With MACE-MPA-0 (machine-learned potential), we obtain for HfZrB (P2/m) (-0.8% biaxial strain in the (001) plane) a volume of 16 Å³ per atom.
Calculations on TlSrBa2O (No. 123) with MS-PBEl yield a volume of 32 Å³ per atom.
With HSE06, we obtain for ZrBi2CaO6 (No. 146) (at 8 GPa) a volume of 14 Å³ per atom.
Calculations on CoNb15 (No. 65) with PBEsol yield a volume of 17 Å³ per atom.
With PBEsol, we obtain for Pt5Yb (No. 191) a volume of 18 Å³ per atom.
Calculations on InSc2Y2N5 (No. 44) with AM05 yield a volume of 13 Å³ per atom.
With r2SCAN, we obtain for IrTi3 (No. 123) a volume of 15 Å³ per atom. Experiment gives IrTi3 (Pm-3n) a volume of 15.64 Å³/atom (diffraction).
Calculations on C2H6Zn (No. 14) with HSE06+D3 yield a volume of 10 Å³ per atom. When it is measured, the volume is 10.61 Å³/atom (150 K, diffraction).
With r2SCAN, we obtain for Au3Ge (No. 140) (at 9 GPa) a volume of 17 Å³ per atom.
With r2SCAN, we obtain for Zn3MgSTe3 (No. 38) (-2% uniaxial strain along [100]) a volume of 27 Å³ per atom.
Calculations on FeCo3Zn4 (P4/mmm) (+3% biaxial strain in the (001) plane) with PBEsol yield a volume of 12 Å³ per atom.
Calculations on LaCuSb (P63/mmc) with PBEsol yield a volume of 24 Å³ per atom.
Calculations on SnCd2Ag4GeS8 (No. 6) with PET-MAD-S 1.6 (machine-learned potential) yield a volume of 24 Å³ per atom.
With r2SCAN, we obtain for Rh2Nb (No. 139) a volume of 15 Å³ per atom.
Calculations on In2Cu9Ge (No. 139) (I4/mmm order with 56% unlike pairs) with r2SCAN yield a volume of 13 Å³ per atom.
Calculations on Ni7Mo (No. 225) with EAM (force field) yield a volume of 11 Å³ per atom.
Calculations on HfPd6Ag (Amm2) with PBEsol (remark: doubtful: it relaxed to a cell whose proportions differ from the given one's by over 8%) yield a volume of 15 Å³ per atom.
With PBEsol, we obtain for ScBr2I (No. 194) a volume of 31 Å³ per atom.
Calculations on α-GaAgO2 (+1.5% biaxial strain in the (0001) plane) with HSE06 yield a volume of 12 Å³ per atom. In the lab, unstrained GaAgO2 (Pna21) shows a volume of 13.59 Å³/atom (293 K, diffraction).
Calculations on ZnNaRbSe2 (No. 15) with HSE06 yield a volume of 29 Å³ per atom.
With PET-MAD-S 1.6 (machine-learned potential), we obtain for SrGeH6 (R-3m) a volume of 11 Å³ per atom.
With r2SCAN, we obtain for SnCu2 (No. 194) a volume of 16 Å³ per atom.
Calculations on 3R-TaSe2 (R3m) (at 6 GPa) with rev-vdW-DF2 yield a volume of 20 Å³ per atom. In the lab, TaSe2 (P63/mmc) at ambient pressure shows a volume of 21.58 Å³/atom (diffraction).
With MS-PBEl, we obtain for YbI2 (No. 58) a volume of 43 Å³ per atom.